Experiment gives MgSb2O6 (P42/mnm) an optical gap of 4.3 eV (powder, optical). trirutile magnesium antimonate was studied in HSE06 hybrid DFT, where its calculated lowest direct bandgap equals 3.27 eV.
Within r2SCAN meta-GGA, Li2CaO2 (No. 164) is found to have a calculated lowest direct bandgap of 5.17 eV.
KCu5S3 (No. 51) was studied in r2SCAN meta-GGA, where its calculated lowest direct bandgap equals 0.44 eV.
BeCo2O4 (No. 227) was studied in HSE06 hybrid DFT, where its calculated lowest direct bandgap equals 4.07 eV.
MgAl2As2 (R-3m) was studied in r2SCAN meta-GGA, where its calculated lowest direct bandgap equals 1.86 eV.
Within HSE06 hybrid DFT, Ta2O3F4 (No. 63) is found to have a calculated lowest direct bandgap of 4.65 eV.
Within HSE06 hybrid DFT, Cs2NaTbCl6 (No. 225) (remark: 4f levels left out) is found to have a calculated lowest direct bandgap of 6.55 eV.
Within HSE06 hybrid DFT, CuHgCl3 (No. 15) is found to have a calculated lowest direct bandgap of 1.35 eV.